Simulation summary

Calculations on In4P2AsSb [P-4m2, No. 115] with r2SCAN yield a cell volume per atom of 28.6 Å^3/atom. Calculations on Mg3PAs [Cmme, No. 67] (-1% biaxial strain in the (100) plane) with PBE yield a cell volume per atom of 22.5 Å^3/atom. Calculations on CeOTe [F-43m, No. 216] with PBE yield a cell volume per atom of 25.5 Å^3/atom. With LDA, we obtain for SnZnO2 [P4mm, No. 99] (at 2 GPa) a cell volume per atom of 14.8 Å^3/atom. Calculations on NiAs-type molybdenum mononitride (+0.75% biaxial strain in the (0001) plane) with r2SCAN yield a cell volume per atom of 10.1 Å^3/atom. As measured, unstrained MoN (P63mc) has a volume of 10.01 Å³/atom (diffraction). Calculations on NbPb2ScO6 [Pmm2, No. 25] with PBEsol yield a cell volume per atom of 13.7 Å^3/atom. Calculations on InScYN3 [Imm2, No. 44] with PET-OMAD-S (machine-learned potential) yield a cell volume per atom of 12.7 Å^3/atom. With PBE, we obtain for wurtzite boron arsenide [P63mc, No. 186] a cell volume per atom of 14.0 Å^3/atom. Experiment gives BAs (F-43m) a volume of 13.63 Å³/atom (diffraction). With PBE+D3(BJ), we obtain for BiAsSb6Se12 [Pm, No. 6] (+0.5% biaxial strain in the (001) plane) a cell volume per atom of 26.1 Å^3/atom. With PET-OMAD-S (machine-learned potential), we obtain for LiCsClI [R3m, No. 160] a cell volume per atom of 32.4 Å^3/atom. Calculations on cubic PbZrO3 [Pm-3m] (at 8 GPa) with PBEsol yield a cell volume per atom of 13.6 Å^3/atom. Measurements on PbZrO3 (Pbam) at ambient pressure find a volume of 14.27 Å³/atom (100 K, diffraction). Calculations on L10 PtCo [P4/mmm, No. 123] with PBE yield a cell volume per atom of 13.5 Å^3/atom. Experiment gives PtCo (P4/mmm) a volume of 13.34 Å³/atom (diffraction). With vdW-DF-C09, we obtain for MgGeN2 (magnesium germanium nitride) [P3m1, No. 156] a cell volume per atom of 12.3 Å^3/atom. Calculations on Ag2SiTeO6 [R3, No. 146] (+3.6% biaxial strain in the (0001) plane) with LDA yield a cell volume per atom of 12.2 Å^3/atom. With RPBE, we obtain for Sn4Ni3Co [R3, No. 146] a cell volume per atom of 17.0 Å^3/atom. Calculations on Zr2CS2 [I4/mmm, No. 139] with LDA yield a cell volume per atom of 19.3 Å^3/atom.